rSCAN predicts that Al5P3Se3 (space group Pmm2) has a theoretical direct gap E_g,dir of 1.310 eV.
r²SCAN+rVV10 predicts that Pt2HfSe4Te2 (space group P-3m1) has an E_form of -0.8 eV atom⁻¹.
PET-MAD-S 1.6 (machine-learned potential) gives Sn5Si (space group P-62m) a volume of 25 Å³/atom.
r²SCAN+D3(BJ) gives gamma-H4NBr (space group P4/nmm) a volume of 11 Å³/atom. Measurements on it find a volume of 11.70 Å³/atom (diffraction).
r2SCAN predicts that Li2KSb (space group R3m) has an effective mass of electrons of 0.24 m_e.
HSE06 predicts that GaAg2BSSe3 (space group P1) has a theoretical band gap of 2.2 eV.
PET-OMAD-S (machine-learned potential) gives AgTi2 (space group I4/mmm) a volume of 17 Å³/atom.
PBEsol predicts that ordered In0.5Ga0.5P0.5As0.5 (space group R3m) (-3% (0001) biaxial strain) has a theoretical band gap of 0.0 eV.
HSE06 predicts that GaCr2 (space group I4/mmm) has a volume of 12 Å³/atom.
evGW@r²SCAN gives B1 CdS a theoretical band gap of 1.4 eV. Experiment gives CdS (hexagonal) a band gap of 2.5 eV (direct, bulk).
HISS predicts that AgF3 (space group P6_322) has a theoretical band gap of 0.0 eV.
r2SCAN gives K2PbTiTe4 (space group P2/m) an E_form of -0.9 eV atom⁻¹.
rVV10 predicts that TiSe3 (space group P2_1/m) (applied [010]–[100] shear of +2.4%) has a DOS near E_F (about ±0.2 eV) of 0.192 states/eV per atom, a strain energy of 0.759 meV atom⁻¹ and a shear stress σ_s of 0.475 GPa.
r2SCAN predicts that Ag5YAs (space group P4/mmm) has a density ρ of 8.136 g/cc, an average nearest-neighbor distance of 2.814 angstrom, an a-axis lattice constant of 4.403 angstrom, a c-axis lattice parameter of 7.404 angstrom and an average first-shell bond length around the Ag site of 2.929 angstrom.
r²SCAN+D3(BJ) gives RuSrBa2O6 (space group I4/m) (-1% (001) biaxial strain) (remark: not the ground state) a net magnetic moment μ of 0.2 μB/atom.
LDA (VWN) predicts that InAg2PdCo (space group P3m1) has a net magnetic moment μ of 0.4 μB/atom.
LDA gives B2S3 (space group Cmc2_1) a volume of 14 Å³/atom. As measured, B2S3 (P21/c) has a volume of 20.04 Å³/atom (diffraction).
r2SCAN predicts that CdCaNaAs (space group F-43m) has an E_form of -0.6 eV atom⁻¹.
PBEsol gives ordered Zr0.5Ti1.5Ta (space group P4/mmm) a DOS near E_F (about ±0.2 eV) of 1.663 states/eV per atom, a Voigt–Reuss–Hill shear modulus of 30.28 GPa, an E_VRH of 84.14 GPa, an elastic stiffness coefficient c11 of 156.6 GPa, an elastic stiffness coefficient c12 of 104.6 GPa and an elastic stiffness coefficient c13 of 114.5 GPa.
HSE06 gives Cu2SiS3 (space group Imm2) an E_form of -0.6 eV atom⁻¹.
r2SCAN gives AlMn3Cr2 (space group P4/mmm) (at p = 5 GPa) an a-axis lattice constant of 2.792 angstrom, a c-axis lattice parameter of 8.471 angstrom, a density ρ of 7.438 g/cc, an average nearest-neighbor distance of 2.383 angstrom, a smallest first-neighbour distance of aluminum of 2.513 angstrom and a largest Al–ligand distance in the first coordination shell of 2.804 angstrom.
MEAM (force field) predicts that Al2Pd (space group P-62m) (remark: without LO-TO splitting) has a highest-frequency Γ mode without LO–TO splitting of 344 cm-1.
PBEsol gives Ni2LiSi (space group Fm-3m) a min. optical phonon freq. at Γ (imag. as negative) of 202.7 cm-1, an electron-phonon coupling constant λ of 0.267 and an electron MFP at 300 K of 13.95 nm.
vdW-DF-cx predicts that ZnAg2GeTe4 (space group I-4) has a min. optical phonon freq. at Γ (imag. as negative) of 29.15 cm-1.